Simulation summary

rhombohedral indium oxide (R3m) by GGA-PBEsol → lowest ω_opt(Γ) (< 0 if imaginary) 90.99 cm⁻¹, average κL at 300 K 5.686 W/m·K, phonon thermal conductivity κph in the plane normal to c at 300 K 5.901 W/m·K, directionally averaged lattice thermal conductivity at 300 K without isotope scattering 5.689 W/m·K; vs measured: In2O3 (Ia-3): thermal conductivity = 15 W/(m K) (single crystal, 300 K); In2O3 (cubic, Ia-3): thermal conductivity = 13.09 W/(m K) (single crystal, 298 K)